DFT results

* orthorhombic AuCo2Mn (space group Pmm2): LDA (VWN) DOS within ~0.2 eV of E_F 0.931 states/eV per atom, average electron speed at the Fermi level 2.295 10⁵ m/s, spin polarisation of the electronic states near the Fermi level -63.65 %, largest atomic spin magnetic moment 3.291 μ_B
* cubic perovskite Rh3YB, (110)-plane biaxial strain: +3%: r2SCAN meta-GGA cell volume per atom 15 Å³ per atom [experimental value: unstrained Rh3YB (Pm-3m): volume = 14.44 Å³/atom (diffraction)]